The (100) surface plane of tetragonal YFe₄Si₂ (space group P4₂/mnm) (7.0 Å thick film) was studied in DFT (PBEsol), where its density of states within about 0.2 eV of the Fermi level equals 0.884 states/eV per atom, its spin polarisation near the Fermi level equals -7.13 % and its largest spin moment on one atom equals 1.826 μB.
Within r2SCAN+SOC, the (100) surface plane of orthorhombic AgSbS₂ (space group Pnma) (6.2 Å thick film) (remark: doubtful: it includes the strain energy of another functional's geometry) is found to have a surface energy of 0.39 J/m2.
Al substituting for Sn in Hf4SnC2Bi (space group P-6m2) (1 in 4) was studied in DFT (PBEsol), where its density of states within about 0.4 eV of the Fermi level equals 0.387 states/eV per atom.
The (010) surface plane of monoclinic RhBi₂ (space group P2₁/c) (10.2 Å thick film) was studied in r2SCAN meta-GGA, where its surface energy equals 0.76 J/m2.
Pd2Te3 (space group P-3m1) was studied in vdW-DF-C09, where its density of states within about 0.4 eV of the Fermi level equals 0.520 states/eV per atom.
Within BLYP, a neutral Al vacancy (site 2 of 5) in Pt3Cu2Al10 (space group C2/m) (45-atom cell) (remark: doubtful: the k-mesh, or the interpolation on it, may be too coarse) is found to have a density of states within about 0.4 eV of the Fermi level of 0.370 states/eV per atom.
Within DFT-LDA, a neutral scandium monovacancy (site 2 of 3) in tetragonal Sc₅AuAl₄ (space group P4/mmm) (pure-element reservoirs, 40-atom supercell) (remark: doubtful: it includes the strain energy of another functional's geometry) is found to have a defect formation energy of 1.58 eV.
Within DFT-LDA, orthorhombic ordered Cd₂Si₀.₅Ge₀.₅Se₄ (space group Amm2) (remark: doubtful: it includes the strain energy of another functional's geometry) is found to have an energy of formation of -0.41 eV/atom.
monoclinic La₃YSc₂O₉ (space group Cm) was studied in DFT-LDA, where its calculated widest gap near the Fermi level equals 3.551 eV and its calculated gap between filled and empty levels equals 3.551 eV.
Experiment gives RbLiCrO4 (P31c) a = 5.402, c = 9.175 Å (single crystal, 293 K, single-crystal X-ray diffraction). Within r2SCAN meta-GGA, trigonal RbLiCrO₄ (space group P31c) is found to have a lattice constant a of 5.364 Å and a lattice constant c of 9.189 Å.
A sheet of orthorhombic MoSSe (space group Pnnm) (2 monolayers) was studied in r2SCAN+D3(BJ) (remark: doubtful), where its mean electron mass equals 0.47 m_e.
A neutral yttrium monovacancy (next to 1 Bi, 7 Mg and 6 Y) in orthorhombic Mg₅Y₆Bi (space group Immm) (calculated in a cell of 24 atoms) was studied in DFT (PBEsol), where its density of states within about 0.4 eV of the Fermi level equals 0.924 states/eV per atom.
triclinic Y₃MnAlPS₆ (space group P1) (large pair separation) was studied in mBEEF (remark: not the ground state), where its net spin moment of the cell equals 8 μB and its largest spin moment on one atom equals 3.905 μB.
The (110) surface plane of tetragonal MgScZr₂ (space group P4mm) (4.5 Å thick film) was studied in r2SCAN meta-GGA, where its surface energy equals 1.30 J/m2.
Within PBEsol+SOC, the (311) surface plane of bcc Cr (3.8 Å thick film) (remark: doubtful) is found to have a density of states within about 0.2 eV of the Fermi level of 1.065 states/eV per atom, a largest spin moment on one atom of 1.720 μB and a largest orbital moment on one atom, in size of 0.014 μB.
Substitutional gallium on the silicon site (site 3 of 6) in rhombohedral GeSi₃C (space group R3m) (sublattice concentration 1/18) was studied in DFT-LDA (remark: doubtful: it includes the strain energy of another functional's geometry), where its substitution energy equals 0.65 eV.
Substitutional tantalum on the niobium site in tetragonal Cs₂NbBr₂I₄ (space group I4/mmm) (sublattice concentration 1/4) was studied in vdW-DF-C09, where its density of states within about 0.4 eV of the Fermi level equals 0.762 states/eV per atom.
Within DFT (PBEsol), the (010) surface plane of orthorhombic ordered Sn₀.₂₅Si₀.₂₅Ge₀.₅ (space group Pmc2₁) (7.1 Å thick hydrogen-passivated film) is found to have a calculated smallest direct gap of 0.618 eV.
A neutral Mg vacancy in MgCdZn2Te4 (space group R3m) (32-atom cell, from the pure elements) was studied in MACE-MPA-0 (machine-learned potential), where its defect formation energy equals 2.52 eV.
Within HSE06+D3(BJ), a neutral Pt-on-Zr antisite in Zr2PtS6 (space group P-3m1) (36-atom cell) is found to have a calculated widest gap near the Fermi level of 1.243 eV and a calculated gap between filled and empty levels of 1.243 eV.
Within r2SCAN meta-GGA, the (001) surface plane of tetragonal TiAl₂ (space group I4₁/amd) (12.1 Å thick film) is found to have a mean distance to the nearest neighbour of 2.723 Å, a distance between the film's outermost nuclei of 10.24 Å and a shortest distance between two atoms of 2.686 Å.
The (100) surface plane of orthorhombic ordered GaP₀.₂Sb₀.₈ (space group Imm2) (8.5 Å thick film) was studied in r2SCAN meta-GGA, where its electron affinity equals 3.92 eV.
orthorhombic Fr₃KBr₄ (space group Cmmm) was studied in MS0, where its mean electron mass equals 0.37 m_e.
S substituting for Se (next to 3 Y) in La3Y2Se6 (space group C2/m) (1 in 18) was studied in r2SCAN+SOC (remark: doubtful: it includes the strain energy of another functional's geometry), where its substitution energy equals -0.34 eV.
The (100) surface plane of tetragonal Ta₂Co (space group I4/mcm) (6.1 Å thick film) was studied in DFT (PBEsol), where its density of states within about 0.2 eV of the Fermi level equals 1.243 states/eV per atom.
Within BEEF-vdW, the (101̄0) surface plane of hexagonal Hf₂RuAl₃ (space group P6₃/mmc) (13.6 Å thick film) is found to have a work function of 3.97 eV.
tetragonal CaMgGe (space group P4/nmm) was studied in r2SCAN meta-GGA, where its volume equals 23.6 Å³/atom.
ZnIn2SnSb4 (space group I-42m) was studied in PET-MAD-S 1.6 (machine-learned potential), where its volume equals 33.2 Å³/atom.
Within r2SCAN+D3(BJ), triclinic ordered Ti₀.₅Zr₀.₅Se₀.₅Te₁.₅ (space group P1) is found to have a volume of 27.7 Å³/atom.
Within HSE06 hybrid DFT, the (001) surface of PdCu2 (space group I4/mmm) (4.5 Å film) (remark: doubtful) is found to have a work function of 4.40 eV.
rhombohedral AmSb (space group R3̄m) was studied in r2SCAN meta-GGA, where its density of states within about 0.4 eV of the Fermi level equals 1.837 states/eV per atom and its largest spin moment on one atom equals 6.499 μB.
The (11-20) surface of AcTlSe2 (space group R-3m) (9.0 Å film) was studied in HSE06 hybrid DFT, where its ionization energy equals 4.66 eV.